Simulation summary

Task: estimate the r2SCAN+D3(BJ) result for a neutral F interstitial in Ca3SnSe4 in Pmmm (32-atom cell, from the pure elements) (remark: doubtful: it includes the strain energy of another functional's geometry).
Answer: E$_{form}$ -3.22 eV

Q: What does r²SCAN give for Ta2WCo9 in R3m (remark: doubtful: it includes the strain energy of another functional's geometry)?
A: The formation energy from the elements is -0.01 eV/atom.

Task: estimate the LDA result for the (010) surface plane of ordered BeCd$_{0.5}$Zn$_{0.5}$Te$_{1.5}$Se$_{0.5}$ in Cm (10.3 Å film) (remark: doubtful: it includes the strain energy of another functional's geometry).
Answer: γ$_{surf}$ 0.46 J/m2

Task: estimate the GGA-PBE result for ordered Sc$_{0.25}$Ga$_{0.5}$Al$_{0.25}$N in Cm.
Answer: volumetric mass density 5.611 g/cc, mean NN distance 2.080 Å, a-axis lattice constant 10.06 Å, b-axis length 3.047 Å, unit-cell parameter c 5.244 Å and ∠(a, c) of the conventional cell 100.0 degrees

Q: What does GGA-PBEsol give for β-LiPb in Pm-3m?
A: The density of electronic states g(E) within roughly 0.2 eV on either side of the Fermi level is 0.342 states/eV per atom and the avg. Fermi velocity v$_{F}$ is 13.99 10⁵ m/s.

Task: estimate the GGA-PBEsol result for the (001) surface plane of clausthalite (lead(II) selenide) (15.2 Å film).
Answer: E$_{vac}$ − E$_{CBM}$ 3.87 eV
As measured, PbSe (Fm-3m) has an electron affinity of 4.2 eV.

Task: estimate the r²SCAN result for a substitutional silver dopant (Ag$_{\mathrm{In}}$) in bcc indium (1 in 32) (remark: doubtful).
Answer: substitutional energy -0.01 eV

Q: What does LDA give for the (11-20) surface plane of ordered Sn$_{0.5}$Ge$_{0.5}$ in R-3m (6.5 Å film, hydrogen-capped)?
A: The E$_{vac}$ − E$_{CBM}$ is 4.05 eV.

Task: estimate the GGA-PBE result for the (001) surface plane of rock-salt tantalum monocarbide (11.2 Å film) (remark: doubtful: it includes the strain energy of another functional's geometry).
Answer: γ$_{surf}$ 1.50 J/m2
In experiments on TaC (phase not stated), the mean surface energy is 1.29 J/m² (1373 K).

Q: What does HSE06 give for the (100) surface plane of Cd$_{2}$ZnS$_{2}$Se in Imm2 (4.1 Å film)?
A: The computed smallest direct gap is 3.214 eV.

Task: estimate the PW91 result for ordered Ga$_{0.5}$Al$_{0.5}$Sb in Cm (remark: doubtful).
Answer: avg. Fermi velocity v$_{F}$ 8.703 10⁵ m/s

Q: What does PBE+D3(BJ) give for a 2D sheet of ordered GaTe$_{0.5}$Se$_{0.5}$ in P6$_{3}$mc (1 layer)?
A: The average electron effective mass is 0.16 m0.

Task: estimate the PBE+D3(BJ) result for the neutral rubidium vacancy (V$_{\mathrm{Rb}}$) in cubic rubidium telluride (24-atom cell).
Answer: cell spin magnetic moment 0.999 μ_B and maximum local spin moment 0.089 μ_B

Task: estimate the GGA-PBE result for the (100) surface of PdNiGeSi in Pmn21 (5.2 Å film).
Answer: density of electronic states g(E) within roughly 0.2 eV on either side of the Fermi level 0.431 states/eV per atom

Task: estimate the PBE+U result for Na6CuAgO4 in R-3 (remark: doubtful).
Answer: harmonic mean of the directional hole effective masses 2.886 m0

Q: What does GGA-PBEsol give for the (110) surface plane of W$_{4}$Ag in I4/mmm (4.6 Å film)?
A: The workfunction is 4.88 eV.

Q: What does r²SCAN give for the (10-10) surface plane of Fe2P-type palladium silicide (16.7 Å film) (remark: doubtful: it includes the strain energy of another functional's geometry)?
A: The γ$_{surf}$ is 1.56 J/m2.

Task: estimate the SCAN result for manganese at the gallium position (Mn$_{\mathrm{Ga}}$) in wurtzite gallium(III) nitride (1 in 18).
Answer: maximum local spin moment 3.588 μ_B

Q: What does r²SCAN give for the (10-10) surface plane of TiVC$_{2}$ in R-3m (5.2 Å film) (remark: doubtful: it includes the strain energy of another functional's geometry)?
A: The γ$_{surf}$ is 3.89 J/m2.

Task: estimate the revTPSS result for the neutral oxygen vacancy (V$_{\mathrm{O}}$) (site 1 of 4) in Mg$_{5}$ZnO$_{6}$ in P-6m2 (36-atom cell, from the pure elements) (remark: doubtful: it includes the strain energy of another functional's geometry).
Answer: E$_{form}$ 6.39 eV

Task: estimate the r²SCAN result for Cr in Im-3m.
Answer: a-axis lattice constant 2.820 Å, volumetric mass density 7.701 g/cc, mean NN distance 2.442 Å and shortest interatomic distance 2.442 Å
Experimentally, Cr (Im-3m) has a = 2.885 Å (bcc) and a density of 7.14 g/cm³ (288 to 293 K).

Q: What does revPBE give for gallium at the silicon position (Ga$_{\mathrm{Si}}$) (site 1 of 2) in alpha-silicon nitride (1 in 12) (remark: doubtful)?
A: The cell spin magnetic moment is 0.500 μ_B and the maximum local spin moment is 0.055 μ_B.

Q: What does vdW-DF-cx give for the (001) surface of Ni3Al4 in C2/m (9.1 Å film) (remark: doubtful)?
A: The density of electronic states g(E) within roughly 0.2 eV on either side of the Fermi level is 0.527 states/eV per atom.

Q: What does GGA-PBEsol give for a neutral selenium-on-chlorine antisite (Se$_{\mathrm{Cl}}$) in K$_{3}$BaSe$_{2}$Cl in P4/mmm (28-atom cell)?
A: The mean outward relaxation of the nearest neighbours around the defect is -0.054 Å and the maximum host-atom displacement is 0.061 Å.

Task: estimate the HSE06@PBE result for a 2D sheet of Sn$_{3}$Se$_{4}$S$_{2}$ in P-1 (2 layers).
Answer: computed smallest direct gap 1.798 eV

Q: What does HSE06 give for lead(II) sulfide (PbS) in P6$_{3}$mc?
A: The computed smallest direct gap is 1.329 eV.
Measurements on PbS (rocksalt, Fm-3m) find a smallest direct gap of 0.41 eV (300 K).

Task: estimate the vdW-DF result for the (111) surface of Ru2P in Fm-3m (15.8 Å film).
Answer: density of electronic states g(E) within roughly 0.2 eV on either side of the Fermi level 1.252 states/eV per atom

Task: estimate the GGA-PBEsol result for the (010) surface of PtPdSi2 in Pmc21 (12.0 Å film).
Answer: workfunction 4.82 eV

Q: What does r2SCAN+SOC give for the neutral selenium vacancy (V$_{\mathrm{Se}}$) in Hg$_{3}$Zn$_{3}$Se$_{3}$Te$_{2}$S in P31m (36-atom cell, from the pure elements) (remark: doubtful: it includes the strain energy of another functional's geometry)?
A: The E$_{form}$ is 1.56 eV.

Q: What does GGA-PBEsol give for MoSi$_{5}$C$_{6}$ in Cm?
A: The density of electronic states g(E) within roughly 0.4 eV on either side of the Fermi level is 0.273 states/eV per atom.

Task: estimate the GGA-PBE result for the (10-11) surface plane of AgAl in R-3m (5.1 Å film).
Answer: mean NN distance 2.675 Å, separation of the film's two opposite outermost atomic planes 4.002 Å and shortest interatomic distance 2.656 Å

Q: What does vdW-DF-C09 give for hexagonal close-packed iridium?
A: The mean atomic volume is 14.3 Å^3/atom.
In experiments on Ir (Fm-3m), the volume is 14.15 Å³/atom (diffraction).